Within GGA-PBEsol, YLuNi2Sb2 [P-4m2, no. 115] is found to have a Γ-point frequency of the computational cell's topmost phonon branch of 217.5 cm^-1 and a mixing enthalpy with respect to F-43m YNiSb and F-43m LuNiSb of 2.528 meV/atom.
Within MEAM (force field), V2Ni [Fmmm, no. 69] (+2% (010) biaxial strain, out-of-plane dimension fixed) (remark: doubtful: it relaxed to a cell whose proportions differ from the given one's by over 8%) is found to have an energy difference ΔE with respect to the unstrained lattice of 13.68 meV/atom and a mean biaxial stress (tension positive) of 8.120 GPa.
Pd4Ni [I4/mmm] (-1% uniaxial strain along [110]) was studied in PBEsol+DMFT, where its largest persistent d-electron local moment in the paramagnet equals 0.663 μB, its highest instantaneous on-site magnetic moment of the d electrons equals 1.071 μB and its m*/m_band equals 1.632.
LaYPt2 [Amm2, no. 38] was studied in MACE-MPA-0 (machine-learned potential), where its K0 equals 87 GPa.
Te [Pm-3m, no. 221] (under 4.5 GPa pressure) was studied in LDA, where its cell volume per atom equals 29.4 Å3/atom. Measurements on Te (P3121) at ambient pressure find a volume of 34.00 Å³/atom (diffraction).
Within OFR2, LaRh2GaGe [I4mm, no. 107] is found to have a density of states within about 0.2 eV of the Fermi energy of 0.486 states/eV per atom.
Mg2YPt2 [I4/mmm] was studied in LDA, where its cell volume per atom equals 18.9 Å3/atom.
Within HSEsol, NiAu3 [I4/mmm, no. 139] (remark: doubtful: it includes the strain energy of another functional's geometry) is found to have a ΔE (vs. P4/mmm phase) of 38.29 meV/atom.
Within r²SCAN+D4, SiC2N4 [Pn-3m, no. 224] (under 4 GPa pressure) (remark: without LO-TO splitting) is found to have a top zone-centre optical mode of 2539 cm^-1.
Within HSE, MnRhCoSi [F-43m, no. 216] is found to have a K0 of 186 GPa.
AgPd [P4/nmm, no. 129] (superlattice with a 4 + 4 repeat) was studied in r²SCAN, where its volumetric mass density equals 11.10 g cm⁻³, its avg. NN distance rNN equals 2.791 angstrom, its unit-cell parameter a equals 2.827 angstrom, its cell parameter along the c axis equals 16.04 angstrom, its mean interatomic distance between silver and its 12 nearest neighbouring atoms equals 2.869 angstrom and its mean interatomic distance between palladium and its 12 nearest neighbouring atoms equals 2.792 angstrom.
Within sX-LDA, ZrSi2C3 [Imm2, no. 44] (-1.5% uniaxial deformation along [010]) is found to have a calculated E_gap of 0.83 eV.